DFT results

## SrGaAlTeSe3 (Aem2)
DFT-PBEsol results
remark: without LO-TO splitting
ω_max(Γ): 380 cm-1

## beta-Ge3N4 (P63/m), +3.6% shear strain between [1-100] and [11-20]
DFT-r2SCAN results
remark: without LO-TO splitting
ω_max(Γ): 917 cm-1
observed: unstrained Ge3N4 (Fd-3m): highest zone-centre phonon = 854 cm⁻¹ (polycrystal, Raman)